Calculated properties

When cubic Ti4CuNi7Al4 (P-43m) is calculated with r2SCAN, the formation enthalpy is -0.61 eV/atom.
We ran r2SCAN on B2 HfRu and found that its formation enthalpy is -0.90 eV/atom. Experiment gives HfRu (Pm-3m) a formation enthalpy of -184 kJ/mol, or -0.951 eV per atom (by calorimetry).
We ran HSE06 on rhombohedral Co3Al4 (R-3m) (remark: doubtful: it includes the strain energy of another functional's geometry) and found that its formation enthalpy is -0.28 eV/atom.
We ran MACE-MPA-0+D3(BJ) (machine-learned potential) on monoclinic InAlS3 (C2/m) and found that its formation enthalpy is -0.82 eV/atom.
When tetragonal Mg2Pt5As2 (P4/mmm) is calculated with HSE06 (remark: doubtful: it includes the strain energy of another functional's geometry), the formation enthalpy is -0.63 eV/atom.
When triclinic Sc2GeTe4 (P-1) is calculated with PET-OMAD-S (machine-learned potential), the formation enthalpy is -0.87 eV/atom.
When orthorhombic BaSnS3 (Pnma) is calculated with N12 (remark: doubtful: it includes the strain energy of another functional's geometry), the formation enthalpy is -1.05 eV/atom.
We ran HSE06 on tetragonal Rh5Zn4Si (P4/mmm) (remark: doubtful: it includes the strain energy of another functional's geometry) and found that its formation enthalpy is -0.70 eV/atom.
We ran optB88-vdW on monoclinic SrCaScAgTe4 (P2/m) and found that its formation enthalpy is -1.28 eV/atom.
We ran MS-B86bl on FeCo3B4 (Pm) (remark: doubtful: it includes the strain energy of another functional's geometry) and found that its formation enthalpy is -0.34 eV/atom.
We ran MACE-MPA-0 (machine-learned potential) on bismuthinite (bismuth sulfide) (remark: doubtful: it includes the strain energy of another functional's geometry) and found that its formation enthalpy is -0.35 eV/atom. When Bi2S3 (Pnma) is measured, the formation enthalpy is -143 kJ/mol (298 K).
We ran SCAN on cubic NaPb4B3N6 (Im-3m) (remark: doubtful: it includes the strain energy of another functional's geometry) and found that its formation enthalpy is -0.20 eV/atom.
When orthorhombic ordered Sn0.5Ge0.5Sc2Te4 (C222) is calculated with SevenNet-l3i5 (machine-learned potential), the formation enthalpy is -0.84 eV/atom.
We ran PBEsol on orthorhombic HfZr2Ni4Ge2Si2 (Immm) and found that its formation enthalpy is -0.88 eV/atom.
When orthorhombic strontium selenate (Cmcm) is calculated with r2SCAN, the formation enthalpy is -1.84 eV/atom. Experiment gives SrSeO4 (P21/c) a formation enthalpy of -1142.6 kJ/mol (298 K).
We ran PBEsol on tetragonal TaNb2Mo3 (P4/mmm) and found that its formation enthalpy is -0.15 eV/atom.
We ran MS0 on monoclinic W3Se5Te (Cm) (remark: doubtful: it includes the strain energy of another functional's geometry) and found that its formation enthalpy is -0.41 eV/atom.
When Ta4SeS11 (Pm) is calculated with LDA (remark: doubtful: it includes the strain energy of another functional's geometry), the formation enthalpy is -1.01 eV/atom.
When monoclinic LuPd3Au (Cm) is calculated with HSE06 (remark: doubtful: it includes the strain energy of another functional's geometry), the formation enthalpy is -0.79 eV/atom.
When cubic NbMo (Pm-3m) is calculated with PET-OMAD-S (machine-learned potential), the formation enthalpy is -0.11 eV/atom.
When orthorhombic Sc4CSe2S (Cmmm) is calculated with BLYP, the formation enthalpy is -1.47 eV/atom.
When Zr2Pt2TeS2Se5 (Pm) is calculated with HSE06 (remark: doubtful: it includes the strain energy of another functional's geometry), the formation enthalpy is -0.91 eV/atom.
We ran LAK on CaGe4O9 (C2) (remark: doubtful: it includes the strain energy of another functional's geometry) and found that its formation enthalpy is -2.15 eV/atom.
When an isolated sheet of ordered InTe0.25Se0.5S0.25 is calculated with PET-MAD-S 1.6 (machine-learned potential), the formation enthalpy is -0.61 eV/atom.
When scheelite YLF is calculated with r2SCAN+rVV10, the formation enthalpy is -4.11 eV/atom.
When tetragonal VW8 (I4/mmm) is calculated with PBEsol, the formation enthalpy is -0.04 eV/atom.
When tetragonal Nb2Rh9Zn (P4/mmm) is calculated with LDA (remark: doubtful: it includes the strain energy of another functional's geometry), the formation enthalpy is -0.43 eV/atom.
We ran MS1 on Zn2AlGa3Se4S4 (P222) and found that its formation enthalpy is -0.76 eV/atom.
We ran vdW-DF-C09 on AgCuAl (P21/m) and found that its formation enthalpy is -0.11 eV/atom.
We ran PBEsol on orthorhombic Hf2ScPdCu2Zn3 (Amm2) and found that its formation enthalpy is -0.36 eV/atom.
We ran r2SCAN+rVV10 on monoclinic TaW4Mo (P21/m) and found that its formation enthalpy is -0.08 eV/atom.
When orthorhombic ordered Ba0.5Sr0.5Au2 (Immm) is calculated with BEEF-vdW (remark: doubtful: it includes the strain energy of another functional's geometry), the formation enthalpy is -0.77 eV/atom.